- PtSeTe (P3m1), at 2 GPa: PBE+D3(BJ) (remark: without LO-TO splitting) highest zone-center phonon 193 cm⁻¹
- 2H-SnS2 (P-3m1): DFT-LDA (remark: without LO-TO splitting) highest zone-center phonon 337 cm⁻¹; vs experiment: highest zone-centre phonon 339 cm⁻¹ (single crystal, room-temperature far-infrared reflectivity)
- AlCu (P4/mmm), -1% biaxial strain in the (110) plane: GGA-PBE (remark: without LO-TO splitting) highest zone-center phonon 258 cm⁻¹
- SnZn2SiO6 (R3): rigid-ion Morse (force field) (remark: without LO-TO splitting) highest zone-center phonon 835 cm⁻¹